{"formula": "AuAlS2", "sg": "P42/m", "xc": "HSE06", "bulk elastic modulus [GPa]": 8}
{"formula": "K3BrI2", "sg": "Imm2, orthorhombic", "xc": "PET-OMat-S (machine-learned potential)", "bulk elastic modulus [GPa]": 8}
{"formula": "SnGeO4", "sg": "Cmmm, orthorhombic", "xc": "PBEsol", "bulk elastic modulus [GPa]": 211}
{"formula": "Co2PtAl4", "sg": "R-3m, rhombohedral", "xc": "HSE06", "bulk elastic modulus [GPa]": 170}
{"formula": "TiWCo5Pt", "sg": "Pmm2, orthorhombic", "xc": "r2SCAN", "bulk elastic modulus [GPa]": 270}
{"formula": "Sc2Pb3Ge", "sg": "Pm, monoclinic", "xc": "PET-OMat-S (machine-learned potential)", "bulk elastic modulus [GPa]": 55}
{"formula": "Co4AgPd", "sg": "P4/mmm", "xc": "PET-OMat-S (machine-learned potential)", "bulk elastic modulus [GPa]": 149}
{"formula": "BeCu2SnTe4", "sg": "I-4", "xc": "PET-MAD-S 1.6 (machine-learned potential)", "bulk elastic modulus [GPa]": 50}
{"formula": "VWMn4", "sg": "P-3m1, trigonal", "xc": "PBEsol", "bulk elastic modulus [GPa]": 299}
{"formula": "NbPtSe2Te2", "sg": "P-3m1, trigonal", "xc": "rVV10", "bulk elastic modulus [GPa]": 42}
{"formula": "SrRh4P3", "sg": "P4/mmm, tetragonal", "xc": "PBEsol", "bulk elastic modulus [GPa]": 125}
{"formula": "BAl3P3As", "sg": "P3m1, trigonal", "xc": "PBEsol+D3(BJ)", "bulk elastic modulus [GPa]": 95}
{"formula": "K2HgTiSe4", "sg": "I-42m, tetragonal", "xc": "r2SCAN", "bulk elastic modulus [GPa]": 25}
{"formula": "SrCo3O4", "sg": "P4/mmm", "xc": "MACE-MPA-0 (machine-learned potential)", "bulk elastic modulus [GPa]": 66}
{"formula": "Rb3NbO4", "sg": "I-42m, tetragonal", "xc": "LDA", "bulk elastic modulus [GPa]": 40}
{"formula": "Sr2CdAg4Ga3", "sg": "P-4m2, tetragonal", "xc": "PET-OMAD-S (machine-learned potential)", "bulk elastic modulus [GPa]": 58}
{"formula": "CuScSeTe", "sg": "R3m", "xc": "PET-OMat-S (machine-learned potential)", "bulk elastic modulus [GPa]": 50}
{"formula": "Mg4IrPtIn2", "sg": "P-6m2", "xc": "HSE06", "bulk elastic modulus [GPa]": 91}
{"formula": "InAl4N2P3", "sg": "I-4m2", "xc": "MACE-MPA-0 (machine-learned potential)", "bulk elastic modulus [GPa]": 108}
{"formula": "WCu8", "sg": "I4/mmm, tetragonal", "case": "at the lattice parameters of WNi8", "xc": "r2SCAN", "bulk elastic modulus [GPa]": 280}
{"formula": "NbAl6", "sg": "C2/m, monoclinic", "xc": "PBEsol", "bulk elastic modulus [GPa]": 99}
{"formula": "Ba2SrSb2", "sg": "P-3m1, trigonal", "xc": "r2SCAN", "bulk elastic modulus [GPa]": 28}
{"formula": "SnGe3Te4", "sg": "Pmmm, orthorhombic", "xc": "PBEsol", "bulk elastic modulus [GPa]": 53, "experiment": "SnGe3Te4 (alloy, R3m): bulk modulus = 34 GPa (resonant ultrasound spectroscopy at room temperature)"}
{"formula": "KNaBeGeI6", "sg": "R3, rhombohedral", "xc": "PET-MAD-S 1.6+D3(BJ) (machine-learned potential)", "bulk elastic modulus [GPa]": 12}
{"formula": "Be4CdSe5", "sg": "P3m1", "xc": "SevenNet-0 (machine-learned potential)", "bulk elastic modulus [GPa]": 62}
{"formula": "TaTiMoPd", "sg": "P4mm", "xc": "PET-OMat-S (machine-learned potential)", "bulk elastic modulus [GPa]": 182}
{"formula": "Rh3Ni3Ag2Al8", "sg": "P4/mmm, tetragonal", "case": "at the lattice parameters of Rh3Ni3Cu2Al8", "xc": "PET-OMat-S (machine-learned potential)", "bulk elastic modulus [GPa]": 198}
{"formula": "Ti4C2TeSe", "sg": "P-6m2, hexagonal", "case": "at the lattice parameters of Zr4C2TeSe", "xc": "PBEsol", "bulk elastic modulus [GPa]": 53}
{"formula": "InSeBr (indium selenide bromide)", "sg": "P63mc, hexagonal", "xc": "LDA", "remark": "doubtful: the cell is unstable against strain in DFT", "bulk elastic modulus [GPa]": 28}
{"formula": "Hg4ZnS4Se", "sg": "R3m, rhombohedral", "xc": "Stillinger-Weber (force field)", "bulk elastic modulus [GPa]": 70}
{"formula": "K2PdH6", "sg": "Fm-3m", "xc": "SOGGA", "bulk elastic modulus [GPa]": 17}
{"formula": "Hf2TaMn3", "sg": "R-3m, rhombohedral", "xc": "r2SCAN", "bulk elastic modulus [GPa]": 128}